Computed values

r2SCAN+D3(BJ) run on C₃ClN (space group P2₁/m, No. 11), pressurized to 3 GPa finished: calculated band gap = 3.40 eV
PBEsol run on Zr₂TiMoN₄ (space group P2/m, No. 10) finished: calculated band gap = 0.00 eV
AM05 run on MnReIr₈ (space group P4/m, No. 83), collinear up-up-down state finished: calculated band gap = 0.00 eV
HSE06+D3(BJ) run on WV₂S₂Se₄ (space group P3m1, No. 156), [112̄0], [11̄00] shear strain component = +1.5% finished: calculated band gap = 0.70 eV
r2SCAN run on V₂WO₈ (space group Cmm2, No. 35), (001)-plane biaxial strain: -1% finished: calculated band gap = 1.37 eV
HSE06 run on Y₃TiAl₂O₉ (space group P3̄m1, No. 164) finished: calculated band gap = 0.00 eV
OFR2 run on ScNbInC (space group P3̄m1, No. 164) finished: calculated band gap = 0.00 eV
TM run on AgAu₂CoIn₂ (space group P3m1, No. 156) finished: calculated band gap = 0.00 eV
OFR2 run on ZrPd8 (space group I4/mmm) finished: calculated band gap = 0.00 eV
HSE06 run on AgSnBi (space group F-43m) finished: calculated band gap = 0.00 eV
DD-RSH-CAM run on Sc2TaNbO8 (space group P2) finished: calculated band gap = 6.32 eV
r2SCAN run on strontium orthoplumbate (space group P2₁/c, No. 14), fixed Sr₂GeO₄ cell finished: calculated band gap = 2.32 eV [measured: Sr2PbO4 (Pbam): optical gap 1.75 eV (roughly, at room temperature, by diffuse reflectance, on a powder)]
AM05 run on Cu₅Sn (space group R32, No. 155) finished: calculated band gap = 0.00 eV [measured: Cu5Sn (phase not stated): band gap 0 eV (metallic, no gap)]
DD-r2SCANH run on HfOSe (space group P4/nmm, No. 129), (110) in-plane biaxial strain of -2.25%, no out-of-plane cell relaxation finished: calculated band gap = 1.48 eV
HSE06 run on YHg₂Al₂ (space group I4/mmm, No. 139) finished: calculated band gap = 0.00 eV
OFR2 run on BiN2F5 (space group Immm), +3% biaxial strain in the (100) plane finished: calculated band gap = 2.77 eV